## NbWZr2S8 [P3m1], at 1 GPa
r²SCAN+D3(BJ) results
cell volume per atom: 20.0 A^3/atom

## SrAgCl6 [R-3m]
GGA-PBEsol results
cell volume per atom: 25.9 A^3/atom

## HfZrTiWS₈ [P2/m]
r²SCAN+rVV10 results
cell volume per atom: 20.4 A^3/atom

## In₂B₂NAs₃ [Amm2]
HSE results
cell volume per atom: 18.0 A^3/atom

## VW₃Se₈ (vanadium tungsten selenide) [Imm2]
GFN1-xTB (tight binding) results
cell volume per atom: 18.0 A^3/atom

## Fe9Al2Ga [C2/m], Immm order
GGA-PBEsol results
cell volume per atom: 11.4 A^3/atom

## La₂Ir₄GeSi₃ [P-4m2]
r²SCAN results
cell volume per atom: 17.9 A^3/atom

## CdZrN₂ (cadmium zirconium nitride) [I4₁/amd], under uniaxial strain of +1% in the [001] direction
PET-OMAD-S (machine-learned potential) results
cell volume per atom: 12.7 A^3/atom

## MgAl₂Nb₆C₃ (magnesium aluminum niobium carbide) [Cm], Cm ordering, 33% unlike pairs
r²SCAN results
cell volume per atom: 15.0 A^3/atom

## WZnSi₂ (tungsten zinc silicide) [I-4m2]
GGA-PBEsol results
cell volume per atom: 13.8 A^3/atom

## Sn₄Ta₄TeSe₃ [I4mm]
LDA results
cell volume per atom: 22.2 A^3/atom

## In2SnGeGa2Se6 [Amm2], +1.5% biaxial strain in the (001) plane
GGA-PBEsol results
cell volume per atom: 23.4 A^3/atom

## Sn₂Ge₅Si [Pmm2]
PET-OMat-S (machine-learned potential) results
cell volume per atom: 26.4 A^3/atom

## Co7Pt [Fm-3m], +1% biaxial strain in the (001) plane
PET-OMat-S (machine-learned potential) results
cell volume per atom: 11.7 A^3/atom

## AuSn₂Bi intermetallic [P4/mmm]
TM results
cell volume per atom: 24.5 A^3/atom

## Ag₆CdIn intermetallic [P4/mmm]
GGA-PBEsol results
cell volume per atom: 17.5 A^3/atom

## Bi₂RuTiO₆ (bismuth ruthenium titanium oxide) [R-3m]
GGA-PBEsol results
cell volume per atom: 12.4 A^3/atom

## α-zinc phosphide, 20 GPa
r²SCAN results
cell volume per atom: 15.3 A^3/atom
measured: Zn3P2 (P42/nmc) at ambient pressure: volume = 18.59 Å³/atom (diffraction)

## Sn3Ge3Se5Te [P4mm], +1.6% biaxial strain in the (001) plane
r²SCAN results
cell volume per atom: 27.0 A^3/atom

## Ti₄AuTl₃ intermetallic [P4/mmm]
SevenNet-l3i5 (machine-learned potential) results
remark: doubtful: it relaxed to a cell whose proportions differ from the given one's by over 8%
cell volume per atom: 19.6 A^3/atom

## Si₃Ge₅O₁₆ [P1]
rigid-ion Morse (force field) results
cell volume per atom: 13.2 A^3/atom

## Cd₃Zn₂Te₅ (cadmium zinc telluride) [I-4m2]
r²SCAN results
cell volume per atom: 32.5 A^3/atom

## VZr₃Se₅Te₃ [P3m1]
rVV10 results
cell volume per atom: 26.8 A^3/atom

## orthorhombic Ti₃Sn, under biaxial strain of -1.5% in the (001) plane
r²SCAN results
cell volume per atom: 17.4 A^3/atom

## Lu3ScGe4 [Cm]
MACE-MPA-0 (machine-learned potential) results
cell volume per atom: 21.1 A^3/atom

## face-centered cubic silver, under biaxial strain of -1.5% in the (110) plane
HSE results
cell volume per atom: 17.6 A^3/atom
measured: unstrained Ag (Fm-3m): volume = 16.87 Å³/atom (diffraction)

## HfSiO₄ (hafnium silicate) [P-4m2]
SevenNet-l3i5 (machine-learned potential) results
cell volume per atom: 10.3 A^3/atom
measured: HfSiO4 (I41/amd): volume = 10.73 Å³/atom (diffraction)

## Cu₂ZnSnS₄ (CZTS) [I-42m], under uniaxial strain of +0.75% in the [110] direction
r²SCAN results
cell volume per atom: 19.9 A^3/atom
measured: unstrained Cu2ZnSnS4 (I-4): volume = 20.02 Å³/atom (293 K, diffraction)

## SbGa₂NAs₂ [Imm2]
GGA-PBEsol results
cell volume per atom: 20.6 A^3/atom

## In₄AlN₃P₂ [Cm]
GGA-PBEsol results
cell volume per atom: 17.6 A^3/atom

## Rb₂SnSe₂O₈ [R-3m]
SevenNet-l3i5 (machine-learned potential) results
cell volume per atom: 17.0 A^3/atom

## SbOCl (antimonyl chloride) [P4/nmm]
r²SCAN results
cell volume per atom: 18.2 A^3/atom
measured: SbOCl (P21/c): volume = 22.66 Å³/atom (diffraction)